Computed values

spinel Sc$_{2}$ZnS$_{4}$, geometry optimized with r2SCAN by r²SCAN0 => computed least direct gap 2.51 eV; vs observed: band gap 2.1 eV (powder, 300 K, optical)
Bi$_{2}$SrO$_{6}$ (space group P$\bar{3}$1m, no. 162), geometry optimized with r2SCAN by G0W0 from r²SCAN, plus r²SCAN's shift by spin-orbit coupling => computed least direct gap 3.34 eV
Zn$_{2}$PN$_{3}$ (space group Cmc2$_{1}$, no. 36) by r²SCAN+rVV10 => volume 10.4 Å³ per atom
CrSc$_{3}$O$_{6}$ (space group R$\bar{3}$, no. 148) by revPBE (remark: the highest of several in any direction) => LO phonon at Γ 681 cm⁻¹
Ru$_{2}$USi$_{2}$ (space group I4/mmm, no. 139) by PBE+D3 => lattice constant a 4.109 Å, lattice constant c 9.469 Å; vs observed: a = 4.121 Å (ThCr2Si2 type)
cubic Laves phase Ir$_{2}$Nd by HSEsol => lattice constant a 7.562 Å; vs observed: a = 7.605 Å (diffraction)
V2GeC (space group P63/mmc) by PBE+D3 => lattice constant a 2.966 Å, lattice constant c 12.077 Å; vs observed: a = 3, c = 12.25 Å (MAX phase)
monoclinic molybdenum dioxide by revPBE => magnetic moment 0.00 μB per atom
lutetium nickel borocarbide (space group I4/mmm, no. 139) by PBE0 => magnetic moment 0.00 μB per atom
alpha-Al2O3 (space group R-3c) by vdW-DF-cx => formation energy -3.18 eV per atom; vs observed: formation enthalpy -399 kcal/mol (α, 298 K)
indium monotelluride-II by revPBE (remark: the same as its TO mode, since it is a metal in this method) => LO phonon at Γ 70.8 cm⁻¹
V$_{4}$KO$_{10}$ (space group Cmcm, no. 63) by rVV10 => spin moment of V 0.20 μB
In$_{4}$P$_{6}$S$_{18}$ (space group P2$_{1}$/c, no. 14) by B3LYP (remark: it relaxed far from the starting structure) => volume 41.6 Å³ per atom; vs observed: volume 22.39 Å³/atom (diffraction)
sodium trititanate (space group P2$_{1}$/m, no. 11), geometry optimized with r2SCAN by mBJ => computed least direct gap 4.06 eV; vs observed: optical gap 3.7 eV (pristine, undoped, UV-vis diffuse reflectance)
orthorhombic palladium monogermanide by LAK => formation energy -0.29 eV per atom
tetraindium triselenide (space group Pnnm, no. 58) by r²SCAN+rVV10 => formation energy -0.55 eV per atom
monoclinic Ni$_{3}$Ta by vdW-DF-cx => volume 11.9 Å³ per atom; vs observed: Ni3Ta (Pmmn): volume 12.34 Å³/atom (diffraction)
cubic boron phosphide by HSE06+D3 => TO phonon at Γ 865 cm⁻¹; vs observed: zone-centre TO phonon 799 cm⁻¹ (zincblende)
skutterudite Ru$_{4}$CeSb$_{12}$ by RPBE => volume 24.7 Å³ per atom
PbFCl-type bismuth oxybromide by PET-MAD, harmonic, on a structure that the potential relaxed and DFT didn't (remark: without LO-TO splitting) => highest zone-center phonon 449 cm⁻¹
Tl4CdI6 (space group P4/mnc) by GGA-PBEsol => formation energy -0.59 eV per atom
Rh (space group Fm-3m) by vdW-DF3-opt2 => longitudinal speed of sound 6.30 km/s, transverse speed of sound 3.61 km/s, Debye temperature 496 K; vs observed: longitudinal speed of sound 6 km/s (polycrystal), transverse speed of sound 3.64 km/s (polycrystal), Debye temperature 480 K (fcc)
spinel Sn3N4 (space group Fd-3m) by DFT-LDA => isotropic shear modulus 104 GPa, isotropic Young's modulus 264 GPa, isotropic Poisson's ratio 0.268, elastic constant C11 282 GPa, elastic constant C12 143 GPa, elastic constant C13 143 GPa; vs observed: shear modulus 64 GPa (γ, spinel, nanoindentation)
Mg2Pb (space group Fm-3m), on the r2SCAN structure by PBE0 => computed band gap 0.79 eV
cubic perovskite potassium niobate by PBE0 => formation energy -2.60 eV per atom; vs observed: KNbO3 (orthorhombic perovskite, Amm2): formation enthalpy -1336 kJ/mol (powder, 298 K, oxide melt solution calorimetry with thermochemical cycle)
orthorhombic LaGaO3 (space group Pnma) by r²SCAN0 => lattice constant a 5.464 Å, lattice constant b 7.730 Å, lattice constant c 5.490 Å; vs observed: a = 3.875 Å (perovskite, on the paper's own axes)
tungsten by optB88-vdW => lattice constant a 3.181 Å; vs observed: a = 3.165 Å (bcc, 298 K)
mullite-type Mn$_{2}$BiO$_{5}$ by GGA-PBEsol => computed least direct gap 0.73 eV; vs observed: band gap 1.2 eV (approximate value)
rock-salt rubidium fluoride (space group Fm$\bar{3}$m, no. 225) by vdW-DF-cx => lattice constant a 5.655 Å; vs observed: a = 5.63 Å (NaCl structure, x-ray diffraction)
antifluorite potassium telluride by r²SCAN => lattice constant a 8.182 Å; vs observed: a = 8.15 Å (fluorite, X-ray diffraction)
Cs$_{2}$W$_{3}$O$_{12}$Te (space group P6$_{3}$, no. 173) by r²SCAN => formation energy -2.19 eV per atom
InSb$_{2}$S$_{4}$Cl (space group C2/m, no. 12) by HSEsol => volume 24.0 Å³ per atom; vs observed: volume 24.32 Å³/atom (293 K, diffraction)